Simulation summary

compound; space group; case; method; atomic volume [Å³ per atom]; experiment
wurtzite AlSb; P63mc, no. 186; -; DFT (PBEsol); 29; AlSb (F-43m): volume 28.86 Å³/atom (diffraction)
Pb2Sn4Se3Te3; P2/m, no. 10; (001)-plane biaxial strain: -3.6%; DFT-LDA; 28; -
Ti3C2Si; P63/mmc, no. 194; -; DFT (PBE); 12; volume 11.96 Å³/atom (diffraction)
Pt5NiSi3; Amm2, no. 38; (001)-plane biaxial strain: -2%; DFT (PBEsol); 14; -
AgCuAl; I4mm, no. 107; under 16 GPa pressure; PET-OMat-S (machine-learned potential); 13; -
Ga4PAs3; Amm2; +1.5% biaxial strain in the (001) plane; r2SCAN meta-GGA; 22; -
ScVC2; R-3m, no. 166; (0001)-plane biaxial strain: +0.75%; DFT (PBE); 11; -
SnGe; R3m, no. 160; (0001)-plane biaxial strain: +1.5%; GFN1-xTB (tight binding); 29; -
Ca2ScNbO6; P4/mmm, no. 123; -; DFT (PBEsol); 13; -
SrHF; F-43m; -1.5% biaxial strain in the (001) plane; AM05; 16; -
Ge2N2O; Cmc21, no. 36; uniaxial strain ∥ [010]: +1%; DFT (PBEsol); 14; unstrained Ge2N2O (Cmc21): volume 13.68 Å³/atom (diffraction)
Ni2AsP2O10; P21/m, no. 11; -; PBE+U; 12; -
AgCoAl; R3m, no. 160; -; DFT (PBE); 15; -
LuTiCo11; Imm2, no. 44; -; DFT (PBE); 12; -
RuNbO4; Cmmm, no. 65; under 5 GPa pressure; DFT (PBE); 11; -
A15 Mo3Al; -; (001)-plane biaxial strain: +2.4%; r2SCAN meta-GGA; 16; -